DFT results

AgAl (space group No. 123) by MACE-MPA-0 (machine-learned potential) -> mean atomic volume 17 A^3/atom [lab value: AgAl (R-3m): volume = 17.18 Å³/atom (diffraction)]
HfZr3N4 (space group No. 12) by r2SCAN -> density of states within about 0.4 eV of the Fermi energy 0.310 states/eV per atom
Ir2W2PO9 (space group Cm), far pair by PBEsol -> density of states within about 0.4 eV of the Fermi energy 0.343 states/eV per atom, E_int of the pair (< 0 for attraction) 0.797 eV
1T-SiTe2, Ru substitutional on Si, 1 out of 9 by rev-vdW-DF2 (remark: doubtful: two programs disagree under rev-vdW-DF2) -> substitution energy E_sub -0.9 eV